monoclinic NiFeVO₅ (C2/c, monoclinic) | r2SCAN+U | ΔE_f: -1.86 eV per atom
rhombohedral ZrNbN₃ (R3̄, rhombohedral) | DFT-r2SCAN | ΔE_f: -1.36 eV per atom
hexagonal RaBr₂ (P6̄2m, hexagonal) | r2SCAN+rVV10 | magnetic moment: 0.00 μB per atom
triclinic Ag₆Mo₁₀O₃₃ (P1̄, triclinic) | r2SCAN+rVV10 | bulk modulus B: 73 GPa
Li2CaBeN2 (P21) | DFT-r2SCAN | magnetic moment: 0.00 μB per atom
rhombohedral NaFeF₄ (R3̄, rhombohedral) | r2SCAN+U | theoretical bandgap: 3.73 eV
RuOF3 (Cc) | DFT-r2SCAN | theoretical bandgap: 0.91 eV
monoclinic ordered YSe₁.₅S₀.₅ (Pc, monoclinic) | DFT-r2SCAN | volume per atom: 22.5 Å^3/atom
monoclinic MnP₂O₆ (C2/c, monoclinic) | r2SCAN+U | theoretical bandgap: 4.67 eV
triclinic SiPH₄I₃ (P1, triclinic) | r2SCAN+D4 | volume per atom: 23.6 Å^3/atom
orthorhombic Hf₃N₄ (Pnma, orthorhombic) | DFT-r2SCAN | volume per atom: 11.5 Å^3/atom; vs lab value: Hf3N4 (I-43d): volume 10.75 Å³/atom (diffraction)
trigonal Fe₄BeP (P3̄m1, trigonal) | DFT-r2SCAN | ΔE_f: -0.04 eV per atom